First-principles data

When MgAg3B (P63/mmc) (on the lattice of MgRh3B) is calculated with TASK, the theoretical E_gap is 0.00 eV.

We ran HLE16 on Al5As3Se3 (Pmm2) (remark: doubtful) and found that its hole effective mass m_h* harmonically averaged over directions is 1.500 mₑ.

We ran vdW-DF2 on 1T-PdS2 (P-3m1) and found that its cell volume per atom is 20.9 A^3/atom. Experimentally, PdS2 (Pbca) has a volume of 18.99 Å³/atom (diffraction).

When FeIr2Rh (I-4m2) (at 6 GPa) is calculated with PBEsol, the density of states N(E) averaged over approximately E_F ± 0.2 eV is 1.074 states/eV per atom, the mean Fermi velocity ⟨v_F⟩ is 3.720 10⁵ m/s, the spin polarisation near the Fermi level is 0.91 % and the largest atomic spin magnetic moment is 2.368 Bohr magnetons.

We ran HSE06 on ScSn2Y (Amm2, orthorhombic) and found that its E_form is -0.75 eV per atom.

When AgAl4Au4Sr2Zn (C2/m, monoclinic) (pressurized to 2 GPa) is calculated with r2SCAN+D4, the density of states N(E) averaged over approximately E_F ± 0.4 eV is 0.300 states/eV per atom.

We ran vdW-DF-cx on MoSeTe (R3m, rhombohedral) (biaxial ε_∥ = +3%, (0001) plane) and found that its cell volume per atom is 23.0 A^3/atom.

When Al5As4Sb (R3m) is calculated with HSE06, the theoretical E_g (direct) is 1.576 eV and the hole effective mass m_h* harmonically averaged over directions is 0.287 mₑ.

We ran BEEF-vdW on As2NiPdZn2 (P-4m2, tetragonal) (-0.75% [100] uniaxial strain) and found that its cell volume per atom is 17.0 A^3/atom.

When cubic perovskite O3SrTi ([110]–[001] shear strain: +1.12%) is calculated with HSE06, the theoretical E_g (direct) is 3.643 eV. Measurements on unstrained O3SrTi (Pm-3m) find a smallest direct gap of 3.85 eV (spectroscopic ellipsometry at room temperature).

We ran HSE06 on LaNaOSe (P4/nmm) and found that its theoretical E_g (direct) is 3.720 eV.

When COZr2 (P4mm, tetragonal) is calculated with SevenNet-l3i5 (machine-learned potential), the bulk elastic modulus is 217 GPa.

We ran PBEsol on CaNaP (F-43m, cubic) and found that its Hill-averaged Poisson ratio is 0.240, its v_L (polycrystal) is 5.931 km s⁻¹, its aggregate shear-wave velocity V_S is 3.470 km s⁻¹ and its elastic Debye temperature θ_D is 390.9 K.

We ran vdW-DF2 on KScTe2 (P-3m1, trigonal) and found that its cell volume per atom is 35.3 A^3/atom.

When SrNi (P63/mmc) (on the lattice of BaNi) is calculated with v2-sregTM, the theoretical E_gap is 0.00 eV.

We ran PBEsol on As4CaMg5 (P-3m1, trigonal) and found that its softest optical mode frequency at q = 0 (negative if unstable) is 64.24 cm-1.